Computed values

When SrPdCuGe2 [I-4m2] is calculated with DFT-r2SCAN, the average volume per atom is 19.2 Å³ per atom.
We ran PET-OMat-S (machine-learned potential) on Ta2Mo4C3 [C2/m] (C2/m order with 44% unlike pairs) and found that its formation enthalpy is -0.29 eV/atom.
We ran DFT-HSE06 on cubic ZrPt$_7$ [Fm-3m, #225] (remark: doubtful: it includes the strain energy of another functional's geometry) and found that its formation enthalpy is -0.58 eV/atom.
When orthorhombic TaCuAl [Imma, #74] is calculated with DFT-r2SCAN, the average volume per atom is 14.3 Å³ per atom.
When tetragonal Rb$_2$GeBr$_2$I$_2$ [I4/mmm, #139] is calculated with DFT-PBEsol, the electron band mass is 0.17 mₑ.
We ran MACE-MPA-0 (machine-learned potential) on tetragonal Cd$_2$SnMg$_2$Se$_5$ [I4mm, #107] and found that its bulk modulus K is 55 GPa.
When trigonal TiZr$_2$Se$_3$Te$_3$ [P3m1, #156] is calculated with r2SCAN+rVV10, the density of electronic states g(E) within roughly 0.2 eV on either side of the Fermi level is 0.336 states/eV per atom.
We ran DFT-HSE06 on orthorhombic VAu$_2$ [Cmcm, #63] ((010) in-plane biaxial strain of +1.2%) and found that its average volume per atom is 17.3 Å³ per atom. In experiments on unstrained VAu2 (Cmcm), the volume is 15.93 Å³/atom (diffraction).